DFT results

When TiWC (P3m1) is calculated with DFT-r2SCAN (remark: without LO-TO splitting), the top zone-centre optical mode is 677 1/cm.

We ran DFT-PBEsol on vacancy-ordered double perovskite Cs2WCl6 (Fm-3m) (remark: without LO-TO splitting) and found that its top zone-centre optical mode is 341 1/cm. In experiments on it, the highest zone-centre phonon is 345 cm⁻¹ (powder, Raman).

We ran DFT-PBEsol on CuZnN (F-43m) (remark: without LO-TO splitting) and found that its top zone-centre optical mode is 197 1/cm.

We ran DFT-PBEsol on LuNbO4 (I4_1/amd) (remark: without LO-TO splitting) and found that its top zone-centre optical mode is 907 1/cm.

We ran PET-OMat-S (machine-learned potential) on In2ScN3 (P-3m1) (remark: without LO-TO splitting) and found that its top zone-centre optical mode is 558 1/cm.

When SnSi2 (P3m1) is calculated with DFT-PBEsol (remark: without LO-TO splitting), the top zone-centre optical mode is 457 1/cm.

When rocksalt ZrB is calculated with MACE-MPA-0 (machine-learned potential) (remark: without LO-TO splitting), the top zone-centre optical mode is 230 1/cm.

We ran DFT-PBEsol on Na3As-type Li3P ((0001) in-plane biaxial strain of +1%) (remark: without LO-TO splitting) and found that its top zone-centre optical mode is 492 1/cm.

We ran DFT-r2SCAN on W2NbC3 (P-6m2) (remark: without LO-TO splitting) and found that its top zone-centre optical mode is 714 1/cm.

We ran SevenNet-0 (machine-learned potential) on TaMoN2 (Imm2) (remark: without LO-TO splitting) and found that its top zone-centre optical mode is 426 1/cm.

When Cd2HgS2Se (I-4m2) is calculated with Stillinger-Weber (force field) (remark: without LO-TO splitting), the top zone-centre optical mode is 358 1/cm.

We ran DFT-r2SCAN on AlB2-type VB2 (P6/mmm) (-0.75% uniaxial strain along [11-20]) (remark: without LO-TO splitting) and found that its top zone-centre optical mode is 954 1/cm.

When YGa2 (P6/mmm) is calculated with PET-OMAD-S (machine-learned potential) (remark: without LO-TO splitting), the top zone-centre optical mode is 275 1/cm.

We ran PET-MAD-S 1.6 (machine-learned potential) on LiZnN (F-43m) (remark: without LO-TO splitting) and found that its top zone-centre optical mode is 481 1/cm.

When AlBAs2 (R3m) is calculated with DFT-PBEsol (remark: without LO-TO splitting), the top zone-centre optical mode is 631 1/cm.

When hcp Re (P63/mmc) (-3% biaxial strain in the (10-10) plane) is calculated with EAM (force field) (remark: without LO-TO splitting), the top zone-centre optical mode is 276 1/cm.